Calculated properties

The (110) surface of Ti2MoIr (space group Fm-3m) was studied in r²SCAN, where its E_surf equals 2.64 J/m^2.
Within the study of doping limits (r2SCAN+rVV10, against HSE06's band edges), Zn3TeSe2 (space group P3m1) is found to have a p-type Fermi-level pinning energy above the valence-band maximum of -0.78 eV and a depth of the n-type pinning level below the bottom of the conduction band of -0.10 eV.
Within r2SCANh, Bi8BeIr7O32 (space group P1) is found to have a calculated VBM–CBM gap of 0.00 eV.
Within HSE06, Hg4Te3Se (space group I-42m) is found to have a calculated VBM–CBM gap of 0.00 eV.
Within r2SCAN+rVV10, MnGe2Se4 (space group R-3m) is found to have a calculated density of 5.62 g/cm^3, a decomposition energy (negative if stable) of 32 meV/atom, an atomisation energy per atom of 3.63 eV atom⁻¹ and a total density of states (TDOS) at E_F of 0.25 per eV per atom.
Within PBEsol, MoRu3 (space group P63/mmc) is found to have a bulk modulus K of 329 GPa.
Within r²SCAN, BaSn3O4 (space group P-62c) is found to have a calculated density of 5.92 g/cm^3, a decomposition energy (negative if stable) of 29 meV/atom and an atomisation energy per atom of 4.72 eV atom⁻¹.
Within r²SCAN, zinc fluorosilicate (space group R-3) is found to have a net magnetic moment μ of 0.00 μB per atom.
Within r²SCAN, Ca3Cr2O7 (space group Cmc21) is found to have a calculated density of 4.14 g/cm^3, a decomposition energy (negative if stable) of 25 meV/atom and an atomisation energy per atom of 5.53 eV atom⁻¹.
orthorhombic YTiO3 was studied in r2SCAN+U, where its net magnetic moment μ equals 0.20 μB per atom. In the lab, it shows a saturation moment per atom of 0.168 μB (orthorhombic GdFeO3-type perovskite, single crystal, 5 K, SQUID magnetometry).
Within r²SCAN, Pt3Ga7 (space group Im-3m) is found to have a mean atomic volume of 17.0 Å^3/atom.
ZnBeO2 (space group Pna21) was studied in HSE06, where its calculated VBM–CBM gap equals 4.78 eV.
Within HSE06, ScAsSe (space group P4/nmm) is found to have a calculated VBM–CBM gap of 0.00 eV.
ZrNbRh6 (space group P63/mmc) was studied in r²SCAN, where its bulk modulus K equals 252 GPa.
Ca3ZnO4 (space group P4/mmm) was studied in r2SCAN+rVV10, where its formation enthalpy equals -2.81 eV atom⁻¹.
Within r²SCAN, Ba2SrV2O8 (space group R-3m) is found to have a formation enthalpy of -3.12 eV atom⁻¹.
Mn4Co8Ga3As (space group R-3m) was studied in r²SCAN (remark: the magnetic order is undecided), where its net magnetic moment μ equals 1.17 μB per atom.
The point defect P_i in hexagonal magnesium boron nitride was studied in r2SCAN, against HSE06's band edges, where its donor level below the CBM equals 0.73 eV, its E_A − E_V equals 1.81 eV and its ionisation energy of the defect's deepest level with respect to the closer band edge equals 0.73 eV.
α-Na2PtO3 was studied in r²SCAN, where its mean atomic volume equals 11.2 Å^3/atom. In the lab, it shows a volume of 11.23 Å³/atom (diffraction).
Within r²SCAN, chalcopyrite BeSiAs2 (space group I-42d) is found to have a ΔE for the lowest-energy site swap of two unlike atoms of 0.99 eV.
The (0001) facet of InGe6Se8 (space group R-3) was studied in r2SCAN+rVV10, where its work function φ equals 5.52 eV.
Within r²SCAN, CdSb2O6 (space group P-31m) is found to have a calculated density of 6.49 g/cm^3, a decomposition energy (negative if stable) of -47 meV/atom and an atomisation energy per atom of 4.12 eV atom⁻¹.
Zr2TcAu (space group P4/mmm) was studied in r²SCAN, where its modulus of rigidity (G) equals 50 GPa and its Young's modulus E equals 135 GPa.
Within r²SCAN, Cu2MnSe4 (space group Imma) is found to have a modulus of rigidity (G) of 20 GPa and a Young's modulus E of 56 GPa.
Within r²SCAN, the (210) surface of ZnIn2SnN4 (space group Pmn21) is found to have an E_surf of 1.49 J/m^2.
B4 magnesium selenide was studied in HSE06, where its calculated minimum direct band gap equals 3.65 eV and its calculated E_g (with SOC) equals 3.54 eV. When MgSe (zincblende, F-43m) is measured, the band gap is 4.0 eV.
Cu2CdSnSeS3 (space group Cm) was studied in r2SCAN+rVV10, where its bulk modulus K equals 72 GPa.
Within HSE06, Cd4ZnTe5 (space group R3m) is found to have a calculated minimum direct band gap of 1.57 eV and a calculated E_g (with SOC) of 1.27 eV. Experiment gives Cd0.8Zn0.2Te (alloy, F-43m) an optical gap of 1.57 eV (300 K, transmission cut-on energy, optical transmission). Experiment gives Cd4ZnTe5 (alloy, F-43m) a band gap of 1.57 eV (300 K, optical transmission cut-on).
Within r²SCAN, Na4SeO5 (space group P-1) is found to have a calculated density of 3.45 g/cm^3, a decomposition energy (negative if stable) of -20 meV/atom and an atomisation energy per atom of 3.59 eV atom⁻¹.
Within PBEsol, the (011) facet of Nb36CrSi23 (space group Pmm2) (non-spin-polarized) is found to have an E_surf of 2.35 J/m^2.
Within RPA, on RPBE's structures, the (111) facet of TcIr7 (space group Fm-3m) (sites: 1) is found to have an adsorption energy of H2O in the random phase approximation of -0.73 eV, an adsorption energy of NH3 in the random phase approximation of -1.25 eV and a RPA adsorption energy of H2O relative to that of NH3 of 0.52 eV.
Within r²SCAN, Ti5NbC4 (space group C2/m) (remark: the magnetic order is undecided) is found to have a net magnetic moment μ of 0.06 μB per atom.